Simulation summary

At the r2SCAN level, monoclinic NiIrGa [C2/m, monoclinic] shows a G of 85.6 GPa, an elastic modulus of 228 GPa, a Poisson's coefficient ν of 0.33, a calculated density of 13.8 g/cm^3, a B of 229 GPa and a universal elastic anisotropy index of 1.1.
At the r2SCAN level, cubic EuPd<sub>3</sub>S<sub>4</sub> [Pm-3n, cubic] shows a logarithmic volume derivative of the magnetic moment of 0.04 and a B of 106 GPa. When EuPd3S4 (cubic, charge-ordered NaPt3O4-derived, Pm-3) is measured, the bulk modulus is 103.5 GPa (300 K, synchrotron powder XRD).
According to r2SCAN+U, monoclinic Na<sub>3</sub>FeSiO<sub>4</sub>(CO<sub>3</sub>) [P2<sub>1</sub>/m, monoclinic] has an electron effective mass along the a axis of 7.5 mₑ.
At the r2SCAN+rVV10 level, monoclinic Tl<sub>6</sub>TeI<sub>2</sub>Cl<sub>2</sub> [C2/m, monoclinic] shows a mean atomic volume of 35.7 Å3/atom.
According to r2SCAN, trigonal ScZrCS [P-3m1, trigonal] has a density of states at the Fermi level of 0.23 per eV per atom.
According to r2SCAN, Li4CuO3 [Cc] has a closest Cu–O contact distance of 1.82 Å and a closest Li–O contact distance of 1.88 Å.
According to r2SCAN+rVV10, triclinic C<sub>16</sub>H<sub>30</sub>N<sub>4</sub>O<sub>2</sub>S<sub>2</sub> [P-1, triclinic] has an electron effective mass m* of 3.90 mₑ.
According to r2SCAN, monoclinic Zr<sub>3</sub>Mn<sub>2</sub> [C2/c, monoclinic] has a ρλ figure of merit along the worst transport axis of 24.8 ×10⁻¹⁶ Ω m² and a charge-current spin polarization P<sub>j</sub> of 2 %.
At the r2SCAN + spin-orbit coupling level, tetragonal Cs<sub>2</sub>TlTiOF<sub>5</sub> [I4mm, tetragonal] shows a hole-band spin splitting of 0.00 meV and a spin splitting of the conduction band of 9 meV.
According to r2SCAN, Mg3Rh2Cu [Cmmm] has an optical absorption per unit volume of a small spherical particle in water between 400 and 700 nm of 22 μm²/μm³ and an optical absorption per unit volume of a small spherical particle in water between 700 and 1350 nm of 4.5 μm²/μm³.
At the r2SCAN+rVV10 level, monoclinic Ca<sub>3</sub>Sc<sub>2</sub>Bi<sub>4</sub> [C2/m, monoclinic] shows a mean Bader atomic volume of calcium of 16.0 Å³, a mean Bader atomic volume of scandium of 14.1 Å³ and a mean Bader atomic volume of bismuth of 49.8 Å³.
According to r2SCAN, hexagonal Co<sub>6</sub>ZnAs<sub>4</sub> [P-6m2, hexagonal] has a closest Co–As contact distance of 2.26 Å and a closest Zn–As contact distance of 2.76 Å.
At the HSE06 level, rhombohedral GeTe [R-3m, rhombohedral] shows a calculated band gap including spin-orbit coupling of 0.00 eV. Experimentally, GeTe (amorphous) has an optical gap of 0.5 eV (300 K, photon energy where absorption coefficient is 100 cm-1, optical absorption).
According to r2SCAN + spin-orbit coupling, rhombohedral YInTeS [R3m, rhombohedral] has a hole-band spin splitting of 0.00 meV, a spin-splitting parameter α of the valence band of 0.13 eV Å and a spin splitting of the conduction band of 32 meV.
At the r2SCAN level, Eu3BiO7 [P-1] shows an E<sub>f</sub> of -2.53 eV per atom.
According to r2SCAN+rVV10, BaBi2 [C2/m] has a Ba 5d partial density of states at the Fermi level per eV per Ba atom of 0.26, a Bi 6s partial density of states at the Fermi level per eV per Bi atom of 0.034 and a Bi 6p partial density of states at the Fermi level per eV per Bi atom of 0.51.